First-principles data

DFT (r2SCAN) run on LaCuMo2O8 (C2) finished: calculated least direct gap = 1.23 eV
hybrid DFT (HSE06) run on B2 rubidium iodide finished: calculated least direct gap = 4.83 eV; vs measured: RbI (Fm-3m): band gap = 6.2 eV (at an uncertain temperature)
DFT (r2SCAN) run on CsNaCa2Re2O10 (P4/nmm) finished: calculated least direct gap = 2.23 eV
hybrid DFT (HSE06) run on scheelite-type lanthanum arsenate finished: calculated least direct gap = 6.28 eV
hybrid DFT (HSE06) run on ZnInO(PO4) (Pnma) finished: calculated least direct gap = 4.68 eV
hybrid DFT (HSE06) run on CuZn2RhO4 (P-3m1) finished: calculated least direct gap = 2.90 eV, calculated band gap with spin-orbit coupling = 2.56 eV, density = 6.34 g/cm³, energy above competing phases = 16 meV/atom
hybrid DFT (HSE06) run on chalcopyrite BeSnP2 finished: calculated least direct gap = 1.77 eV, calculated band gap with spin-orbit coupling = 1.61 eV
hybrid DFT (HSE06) run on Li2NdCuOSeS (P4/nmm) (remark: 4f levels left out) finished: calculated least direct gap = 2.70 eV